ZrSe₂S [P2₁/m]; HSE06+D3; calculated bandgap: 1.09 eV
KC₄N₃ [R3̄c]; r2SCAN meta-GGA; calculated bandgap: 4.15 eV
BaB₂C₂ [I4/mcm]; r2SCAN meta-GGA; calculated bandgap: 0.13 eV
InCaBr₃ [Cmcm]; HSE06 hybrid DFT; calculated bandgap: 3.88 eV
CoK₂IO₆ [I4/mmm]; r²SCAN+rVV10; calculated bandgap: 0.57 eV
ThOSe [P4/nmm]; HSE06 hybrid DFT; calculated bandgap: 1.57 eV [lab value: band gap = 1.65 eV (single crystal, single-crystal optical absorption)]
PdGe₂Se₄ [P2/m]; HSE06 hybrid DFT; calculated bandgap: 1.31 eV
SbAs4 [R-3m]; rev-vdW-DF2; calculated bandgap: 0.00 eV
AuRbP [Cmce]; r2SCAN meta-GGA; calculated bandgap: 0.89 eV
VK₂F₇ [Cmme]; HSE06 hybrid DFT; calculated bandgap: 3.58 eV
CrTlGeS₄ [P2/m]; r2SCAN meta-GGA; calculated bandgap: 0.72 eV
BaSrNH [R3m]; DD-r²SCANH with spin-orbit coupling; calculated bandgap: 3.16 eV
K₂LiS₃C₃N₃ [Pna2₁]; HSE06 hybrid DFT; calculated bandgap: 5.67 eV
Li₂KBO₃ [Amm2]; r2SCAN meta-GGA; calculated bandgap: 3.24 eV
NbBaKO₄ [P4/nmm]; DD-r²SCANH with spin-orbit coupling; calculated bandgap: 3.99 eV
Cs₂O₂ [Immm]; DD-r²SCANH with spin-orbit coupling; calculated bandgap: 4.79 eV
BPO₄ [P2/c]; r2SCAN meta-GGA; calculated bandgap: 8.02 eV
AlTcNb₂ [Fm3̄m]; DFT (PBEsol); calculated bandgap: 0.00 eV
Ni12Zn2P7 [R-3]; r2SCAN meta-GGA; calculated bandgap: 0.00 eV
ScSr₂SbO₆ [Fm3̄m]; HSE06 hybrid DFT; calculated bandgap: 5.91 eV
InCsSbBr₇ [Cm]; G0W0 with spin-orbit coupling; calculated bandgap: 4.23 eV
PdP4S6 [F-43m]; r²SCAN+rVV10; calculated bandgap: 1.26 eV
AlNa₃As₂ [Ibam]; HSE06 with spin-orbit coupling; calculated bandgap: 1.72 eV
Bi₂PbTl₂O₆ [P3̄]; HSE06 hybrid DFT; calculated bandgap: 2.21 eV